{"formula": "BaS2", "sg": "I4/mmm, #139", "xc": "PET-MAD-S 1.6 (machine-learned potential)", "average volume per atom [Å³/atom]": 28.4, "lab value": "BaS2 (C2/c): volume = 29.04 Å³/atom (diffraction)"}
{"formula": "Cs2HgSiSe4", "sg": "I-42m, #121", "xc": "PET-OMat-S (machine-learned potential)", "stiffness matrix element C44 [GPa]": 0.39, "ν_H": 0.387, "longitudinal sound speed in the polycrystalline material [km/s]": 2.156, "S-wave velocity of the polycrystalline material [km/s]": 0.925, "θ_D from elastic constants [K]": 95.82}
{"formula": "MoZr2N", "sg": "Immm, #71", "xc": "PBEsol", "electronic density of states near the Fermi level (within about 0.2 eV) [states/eV per atom]": 0.709, "average v_F [10⁵ m/s]": 3.159}
{"formula": "RuNi2Si3", "sg": "P4/mmm, #123", "xc": "AM05", "remark": "doubtful: it includes the strain energy of another functional's geometry", "ΔH_f [eV atom⁻¹]": -0.54}
{"formula": "SiTeS", "sg": "I2_12_12_1, #24", "xc": "PBE0-1/3", "remark": "doubtful: it includes the strain energy of another functional's geometry", "ΔH_mix relative to SiS2 (I-42d) and SiTe2 (I-42d) [meV per atom]": 38.97}
{"formula": "SrPb2Bi", "sg": "P4/mmm, #123", "case": "(110) biaxial strain, ε = +0.8%", "xc": "HSE06", "average volume per atom [Å³/atom]": 32.1}
{"formula": "KAuSe2", "sg": "P4/mbm, #127", "case": "(100) biaxial strain, ε = -1%", "xc": "r2SCAN", "ε_s": 9.8}
{"formula": "GaInAsSb", "sg": "P3m1", "case": "+0.75% biaxial strain in the (11-20) plane", "xc": "PET-MAD-S 1.6 (machine-learned potential)", "remark": "without LO-TO splitting", "highest Γ-point phonon frequency [1/cm]": 258}